Calculated properties

We ran GFN1-xTB (tight binding) on willemite-II N4Si3 (space group I-43d, no. 220) (+3% uniaxial strain along [001], other dimensions held) (remark: doubtful) and found that its orientationally averaged effective hole mass (harmonic average) is 2.487 m_e.
We ran SCAN on La2ScAlO6 (space group R-3) and found that its E_form is -3.82 eV per atom.
We ran PET-OMat-S (machine-learned potential) on CrVS4 (space group P-6m2) (remark: doubtful: it includes the strain energy of another functional's geometry) and found that its E_form is -0.75 eV per atom.
When orthorhombic Fe3Ni5 (space group Pmm2, no. 25) is calculated with PBEsol (remark: doubtful: it includes the strain energy of another functional's geometry), the E_form is -0.01 eV per atom.
We ran PET-OMat-S (machine-learned potential) on orthorhombic Cu5La2Ni5 (space group Amm2, no. 38) (-3% biaxial strain in the (001) plane) and found that its V/N is 14.4 Å³ per atom.
We ran r²SCAN+rVV10+SOC on orthorhombic NbP3Ta2 (space group Amm2, no. 38) and found that its DOS near E_F (about ±0.2 eV) is 0.151 states/eV per atom.
We ran WC on trigonal ordered Sc0.25Ga0.25Al0.5N (space group P3m1, no. 156) and found that its orientationally averaged effective hole mass (harmonic average) is 0.651 m_e.
We ran WC on trigonal Se3TaTeW (space group P3m1, no. 156) and found that its DOS near E_F (about ±0.2 eV) is 0.473 states/eV per atom.
We ran MACE-MPA-0 (machine-learned potential) on rhombohedral Co8NbTi3 (space group R3m, no. 160) and found that its G_VRH is 66.81 GPa, its VRH Young's modulus is 179.9 GPa, its elastic stiffness c11 is 291.2 GPa, its elastic stiffness c12 is 150.6 GPa, its elastic stiffness c13 is 142.2 GPa and its elastic stiffness c33 is 302.3 GPa.
We ran MACE-MPA-0 (machine-learned potential) on gamma-FeH2Ti (space group Cmmm, no. 65) and found that its V/N is 7.4 Å³ per atom. Measurements on FeH2Ti (P2/m) find a volume of 7.78 Å³/atom (diffraction).
We ran PBEsol on a sheet of SnSb2Te4 (+1.5% biaxial strain in its plane) and found that its ionization potential is 5.01 eV.
When trigonal CdPb2S3 (space group P-3m1, no. 164) is calculated with PBE, the E_form is -0.52 eV per atom.
We ran PBE+D3(BJ) on orthorhombic Ge2N2O (space group Imm2, no. 44) and found that its E_form is -0.45 eV per atom.
When InAl3NAs3 (space group Cm) (+2% biaxial strain in the (001) plane) is calculated with GFN1-xTB (tight binding), the strain-induced change in total energy is 3.306 meV/atom and the average in-plane stress (σ_xx + σ_yy)/2 (tensile > 0) is 1.325 GPa.
We ran MACE-MPA-0 (machine-learned potential) on Mg2AlTaO6 (space group Fm-3m) and found that its V/N is 11.1 Å³ per atom.
When a two-dimensional crystal of GeSc2Se2Te2 is calculated with r²SCAN (remark: doubtful), the electron work function is 5.17 eV.
We ran LDA+SOC on In (space group Im-3m) and found that its DOS near E_F (about ±0.2 eV) is 0.447 states/eV per atom and its mean Fermi speed is 14.85 10⁵ m/s.
When orthorhombic HfMoNbO8V (space group Pmmm, no. 47) is calculated with r²SCAN, the DOS near E_F (about ±0.4 eV) is 0.326 states/eV per atom, the spin polarization near E_F is 87.96 % and the maximum local spin moment is 1.327 Bohr magnetons.
We ran MACE-MPA-0 (machine-learned potential) on trigonal Al2C4Nb3Ti3 (space group P-3m1, no. 164) (+2% biaxial strain in the (0001) plane) and found that its strain-induced change in total energy is 13.22 meV/atom and its average in-plane stress (σ_xx + σ_yy)/2 (tensile > 0) is 7.753 GPa.
We ran PBE0@PBE on Mg3ZnO4 (space group C2/m) and found that its calculated bandgap energy is 5.87 eV.
When trigonal B5GaN5P (space group P3m1, no. 156) is calculated with r²SCAN+D3(BJ), the DOS near E_F (about ±0.4 eV) is 0.247 states/eV per atom.
When trigonal AlAs2B (space group P-3m1, no. 164) is calculated with rVV10, the V/N is 18.9 Å³ per atom.
We ran PBE on tetragonal O6SnSr2Zr (space group P4/mmm, no. 123) and found that its E_form is -2.71 eV per atom.
When orthorhombic ordered Ba0.5Sr0.5TiO3 (space group Amm2, no. 38) is calculated with rigid-ion Morse (force field) (remark: doubtful), the V/N is 12.4 Å³ per atom.